compound, symmetry, system, functional, remark, result, lab value
zinc blende copper(I) bromide, -, uniaxial strain ε = +2% along [111], optB86b-vdW, without LO-TO splitting, top optical phonon 136 cm⁻¹, "unstrained CuBr (F-43m): highest zone-centre phonon = 135 cm⁻¹ (77 K, inelastic neutron scattering)"
GaW₄S₈, "F4̄3m, #216", +1.5% (001) biaxial strain, r2SCAN meta-GGA, "doubtful: the average over energy may be far from the value at the Fermi level itself, and can even change the other way", density of states within about 0.4 eV of the Fermi level 0.371 states/eV per atom, -